ordered CdW₀.₅Mo₀.₅N₂ in P6̄m2
functional: DFT-r2SCAN
volume: 11 A^3/atom

TiNiAl₄ in F222
functional: DFT-HSE06
volume: 15 A^3/atom

Nb₈Te₃ in R3̄m
functional: rev-vdW-DF2
volume: 20 A^3/atom

ordered Cd₀.₅Hg₀.₅Se₀.₂₅Te₀.₇₅ in Amm2
functional: MACE-MPA-0 (machine-learned potential)
volume: 35 A^3/atom

As₂Sb₂Te₃ in R3̄m
functional: rVV10
volume: 30 A^3/atom

TaPd₇ in C2/m
functional: DFT-PBEsol
volume: 15 A^3/atom

NbRuIrCu in Pmmm, +1.2% (001) biaxial strain
functional: vdW-DF
volume: 15 A^3/atom

hexagonal La₂O₂S in P3̄m1, uniaxially strained by -2% along [11̄00]
functional: DFT-PBEsol
volume: 19 A^3/atom
experiment: unstrained La2O2S (P-3m1): volume = 19.70 Å³/atom (diffraction)

Pd₄AuCuSn₂ in Pmmm
functional: DFT (LDA)
volume: 16 A^3/atom

TiCu2 in Cmcm
functional: DFT-r2SCAN
volume: 13 A^3/atom

LuIn₂BiTe₄ in P2/m
functional: PET-OMat-S (machine-learned potential)
volume: 34 A^3/atom

Ga3B2As5 in Imm2
functional: DFT-r2SCAN
volume: 19 A^3/atom

Cr₂GaC MAX phase, uniaxially strained by +2% along [0001]
functional: PET-OMat-S (machine-learned potential)
volume: 11 A^3/atom

La₄RhAg₂In in R3̄m, +2% (0001) biaxial strain
functional: PET-OMAD-S (machine-learned potential)
volume: 27 A^3/atom

C₂H₆Br₅SeTa in Cmc2₁, -0.8% (100) biaxial strain
functional: rVV10
volume: 19 A^3/atom

beta-acetonitrile (C2H3N) in Cmc21, at 1 GPa
functional: r2SCAN+D4
volume: 9 A^3/atom
experiment: C2H3N (Cmc21) at ambient pressure: volume = 10.74 Å³/atom (206 K, diffraction)

FePt₄Ni₄ in I4/mmm
functional: MACE-MPA-0 (machine-learned potential)
volume: 13 A^3/atom

Te₂SbAsCl₂ in Cm
functional: HSE06+D3(BJ)
volume: 28 A^3/atom

YSe₂ in P4/nmm
functional: DFT-PBEsol
volume: 22 A^3/atom

C4H7BrINTe2 in Cc
functional: PET-OMat-S (machine-learned potential)
volume: 18 A^3/atom

theta-TaN in P-6m2, -3.6% biaxial strain in the (10-10) plane
functional: DFT-PBEsol
volume: 10 A^3/atom
experiment: unstrained TaN (P-6m2): volume = 10.78 Å³/atom (diffraction)

Hg₃WN₄ in I4̄2m, uniaxially strained by +2% along [001]
functional: DFT-PBEsol
volume: 16 A^3/atom

Zr₃Pt₂Si₄ in C2/m
functional: r2SCAN-L
volume: 17 A^3/atom

GaAlBSb₃ in Cm
functional: DFT-HSE06
volume: 25 A^3/atom

LiScO₂ in R3̄m
functional: rigid-ion Morse (force field)
volume: 13 A^3/atom

HfRhP in Pnma, +3% biaxial strain in the (001) plane
functional: DFT-r2SCAN
volume: 16 A^3/atom

ZrMo2Se4Te2 in Cm, +3% biaxial strain in the (010) plane
functional: r2SCAN+rVV10
volume: 25 A^3/atom

Hf₂PtSe₆ in R3̄
functional: r2SCAN+D3(BJ)
volume: 24 A^3/atom

Ge₅Si₄C₃ in Pm
functional: DFT-r2SCAN
volume: 16 A^3/atom

ordered ReS₀.₅Se₀.₅Te in P3m1
functional: rVV10
volume: 23 A^3/atom

Ba2Pd6GaAs in R-3m
functional: MACE-MPA-0 (machine-learned potential)
volume: 23 A^3/atom

RuGa₂Al₆ in P6̄2m
functional: HSE03+SOC
volume: 16 A^3/atom